CuPt-ordered Ga₂AsSb | DFT (PBE) (remark: doubtful) | electronic density of states near the Fermi level (within about 0.2 eV): 0.028 states/eV per atom
β-H₂CdO₂ | PBE+D3(BJ) (remark: without LO-TO splitting) | maximum zone-center phonon frequency (no LO-TO splitting): 3684 1/cm [expt.: highest zone-centre phonon = 3607 cm⁻¹ (powder, infrared absorption)]
InScAlN₃ [#156] | DFT (r2SCAN) | cell volume per atom: 10.8 A^3/atom
In₃GaS₄ [#121] | DFT (LDA) | cell volume per atom: 22.5 A^3/atom
VSnS₄ [#10] | rVV10 (remark: not the ground state; doubtful: it includes the strain energy of another functional's geometry) | formation enthalpy: -0.63 eV per atom
Cd₂Sn₂S₃Se [#8] | DFT (LDA) | formation enthalpy: -0.58 eV per atom
L12 PtNi3 [Pm-3m] | DFT (LDA) (remark: doubtful) | mean Fermi velocity ⟨v_F⟩: 2.202 10⁵ m/s
rutile SnO₂, +1.5% [001] uniaxial strain | CHGNet 0.3.0+D3(BJ) (machine-learned potential) | cell volume per atom: 12.4 A^3/atom [expt.: unstrained SnO2 (P42/mnm): volume = 11.92 Å³/atom (diffraction)]
Eu₃Pd₄Cd₈ [#225] | PBE+U | largest local spin magnetic moment μ_spin: 6.750 μB
InGa [#166] | WC (remark: doubtful) | electronic density of states near the Fermi level (within about 0.2 eV): 0.363 states/eV per atom | mean Fermi velocity ⟨v_F⟩: 13.95 10⁵ m/s
antifluorite Mg₂Si | DFT (r2SCAN) | VRH Poisson's ratio: 0.160 | longitudinal sound velocity v_l (polycrystalline): 7.947 km/s | transverse acoustic velocity v_T in polycrystalline form: 5.055 km/s | elastic-constant Debye temperature T_D: 597.7 K [expt.: Poisson's ratio = 0.18, Debye temperature = 578 K (from elastic constants, from measured elastic constants)]
GaAlAsSb [Pmm2] | DFT (PBEsol) | lowest Γ-point phonon frequency excluding acoustic modes (imaginary reported as negative): 62.79 1/cm
PaN [#186] | DFT (r2SCAN) | electronic density of states near the Fermi level (within about 0.2 eV): 1.178 states/eV per atom | mean Fermi velocity ⟨v_F⟩: 2.022 10⁵ m/s | Voigt–Reuss–Hill shear modulus: 41.63 GPa | Young's modulus (Voigt–Reuss–Hill average): 113.3 GPa | energy relative to the rock-salt phase: 510.1 meV per atom | VRH Poisson's ratio: 0.361
In₃GaNAs₃ [#25] | DFT (PBEsol) | incompressibility: 71 GPa
zinc-blende ZnS [#216], (111) biaxial strain, ε = -2% | DFT (PBEsol) (remark: doubtful) | ⟨σ_∥⟩ (tension positive): -3.457 GPa
ScBN₂ [#156] | GW (G₀W₀@PBE) | theoretical E_g (direct): 3.063 eV
La₂ScAlO₆ [#123] | DFT (r2SCAN) | theoretical E_g (direct): 3.432 eV
SrCaVO₄ [#107], -2.4% [001] uniaxial strain | revPBE | electronic density of states near the Fermi level (within about 0.2 eV): 0.357 states/eV per atom | spin polarization ratio near the Fermi energy: 84.96 % | largest local spin magnetic moment μ_spin: 0.741 μB
OsO3 [Pm-3m] | DFT (r2SCAN) (remark: doubtful: two programs disagree under PBEsol) | average nearest-neighbour interatomic distance: 1.874 Å | mean distance between the osmium site and the 6 closest atoms: 1.874 Å
pyrochlore Lu₂Ti₂O₇ | hybrid DFT (HSE06) | theoretical E_g (direct): 4.145 eV
In2PN [P3m1], at 3 GPa | AM05 | theoretical E_gap: 0.00 eV
ZrSnS4, sheet, -1% biaxial strain in its plane | DFT (PBE) (remark: doubtful: the gap is so narrow that the bands may be inverted) | electron effective mass m*: 0.35 mₑ
CuW₂O₆ [#225] | PET-OMAD-S (machine-learned potential) | lowest Γ-point phonon frequency excluding acoustic modes (imaginary reported as negative): -163.1 1/cm
TaN [P63/mmc] | PET-OMat-S (machine-learned potential) | cell volume per atom: 10.9 A^3/atom [expt.: TaN (P6/mmm): volume = 11.28 Å³/atom (diffraction)]
cubic CsSnBr3 [Pm-3m] | MACE-MPA-0 (machine-learned potential) | incompressibility: 19 GPa
open-framework Si (Si24) [#63], (001) biaxial strain, ε = -0.75% | hybrid DFT (HSE06) | theoretical E_gap: 1.06 eV [expt.: unstrained Si (orthorhombic o-Si24 (CAS zeolite type), Cmcm): band gap = 1.3 eV (quasidirect, approximate)]
InGa3Te4 [P3m1], +1% uniaxial strain along [1-100] | PBE+D3(BJ) | strain energy: 0.512 meV per atom | longitudinal stress in uniaxial tension (+) or compression (−): 0.578 GPa
Sn2C3Si3 [Cm], +0.75% uniaxial strain along [001] | DFT (r2SCAN) | largest C–ligand distance in the first coordination shell: 2.248 Å | mean ε_trans: -0.192 %
In3As2Sb [P3m1], +0.75% uniaxial strain along [11-20] | PET-OMat-S (machine-learned potential) | strain energy: 0.237 meV per atom | longitudinal stress in uniaxial tension (+) or compression (−): 0.358 GPa
BaPbRu2O6 [P42/mcm] | DFT (PBEsol) | electronic density of states near the Fermi level (within about 0.4 eV): 0.602 states/eV per atom | spin polarization ratio near the Fermi energy: -9.71 % | largest local spin magnetic moment μ_spin: 1.025 μB | energy relative to the ordered I-42m structure: 3.780 meV per atom
ScTaO4 [P-4m2] | DFT (PBEsol) (remark: without LO-TO splitting) | maximum zone-center phonon frequency (no LO-TO splitting): 682 1/cm
SbTaP₂I₂ [#187], lattice fixed to that of SbTaAs₂I₂ | PBE+D3(BJ) | electronic density of states near the Fermi level (within about 0.2 eV): 0.513 states/eV per atom